Simulation summary

Measurements on Co (Fm-3m) find a volume of 11.13 Å³/atom (291 K, diffraction). GGA-PBEsol gives cobalt metal [Fm-3m] a mean atomic volume of 10.4 Å³/atom.

PET-OMAD-S (machine-learned potential) gives LiAg7 [Fm-3m] (+0.8% uniaxial strain along [110]) a mean atomic volume of 16.4 Å³/atom.

Measurements on RuAl (Pm-3m) find a volume of 13.39 Å³/atom (diffraction). r²SCAN gives B2 RuAl [Pm-3m] a mean atomic volume of 13.3 Å³/atom.

rev-vdW-DF2 predicts that Mo2Se3Te [P3m1] (+1.6% biaxial strain parallel to (0001)) has a mean atomic volume of 22.2 Å³/atom.

MACE-MPA-0 (machine-learned potential) gives Rb3NbO8 [I-42m] (-0.5% biaxial strain parallel to (100)) a mean atomic volume of 17.6 Å³/atom.

PET-OMat-S (machine-learned potential) gives Ce2TiO6 [P-3m1] a mean atomic volume of 12.2 Å³/atom.

SevenNet-l3i5 (machine-learned potential) gives YSi2TaO8 [I-4m2] (ε_[100] = -1%, uniaxial) a mean atomic volume of 11.2 Å³/atom.

PET-MAD-S 1.6 (machine-learned potential) predicts that PbSnSSe [R3m] (-1% biaxial strain parallel to (0001)) has a mean atomic volume of 26.9 Å³/atom.